Calculated properties

At the r²SCAN level, TmPtScO5 [P3m1] (remark: 4f moments left out) shows a magnetization M of 0.0 μB per atom. At the r2SCAN+U level, SrTi₃O₄ [P3̄m1] shows a magnetization M of 0.0 μB per atom. At the r²SCAN level, Y₂Ti₂Si₃ [R3̄m] shows a magnetization M of 0.4 μB per atom. At the r²SCAN level, Y₆O₈(O₂) [P2₁/c] shows a magnetization M of 0.0 μB per atom. At the r2SCAN+U level, cuprous ferrite [I2₁3] shows a magnetization M of 0.0 μB per atom. In experiments on CuFeO2 (delafossite, rhombohedral, R-3m), the saturation moment per atom is 1.25 μB (powder, in a saturating field, 8 K, pulsed-field magnetization). According to r²SCAN, Fe₃Ni₄ [I4/mmm] has a magnetization M of 1.6 μB per atom. According to r2SCAN+rVV10, Cu2HfRuS5 [Pnma] has a magnetization M of 0.0 μB per atom. According to r²SCAN, La₄O₅ [P2/m] has a magnetization M of 0.0 μB per atom. According to r2SCAN+rVV10, PtSi₂As₄ [P2/m] has a magnetization M of 0.0 μB per atom. At the r2SCAN+U level, Sr2LaCoO5 [C2] shows a magnetization M of 0.0 μB per atom. According to r²SCAN, Ba2Y2S5 [Pbam] has a magnetization M of 0.0 μB per atom. At the r2SCAN+U level, Fe₇IrO₁₂ [R3] shows a magnetization M of 0.2 μB per atom. According to HSE06+D3, Cu₂SiO₃(SeO₃) [P2₁/c] has a magnetization M of 0.0 μB per atom. According to r2SCAN+rVV10, zirconium(IV) carbonate [P31c] has a magnetization M of 0.0 μB per atom. At the r²SCAN level, Fe2AsN [P4/mmm] shows a magnetization M of 0.0 μB per atom. At the r2SCAN+rVV10 level, CuFe₂SnC₂O₄F₁₂ [C2/c] shows a magnetization M of 0.0 μB per atom. At the r²SCAN level, Cr₂Zn [Cmme] shows a magnetization M of 0.0 μB per atom. At the r2SCAN+rVV10 level, AlVSeS3 [P21/m] (remark: the magnetic order is undecided) shows a magnetization M of 0.2 μB per atom. According to r²SCAN, LaMnCuGe₂ [I4̄m2] has a magnetization M of 0.8 μB per atom. At the r²SCAN level, FeOsO₄ [P2₁2₁2] shows a magnetization M of 0.0 μB per atom. According to r²SCAN, RuIr3 [Pm-3m] has a magnetization M of 0.0 μB per atom. At the r²SCAN level, BaSnNbN₃ [P2₁/c] shows a magnetization M of 0.0 μB per atom. At the r²SCAN level, Fe₅Sn₇ [I4mm] shows a magnetization M of 0.0 μB per atom. According to r²SCAN, NaTcO(AsO₄) [Pnma] has a magnetization M of 0.0 μB per atom.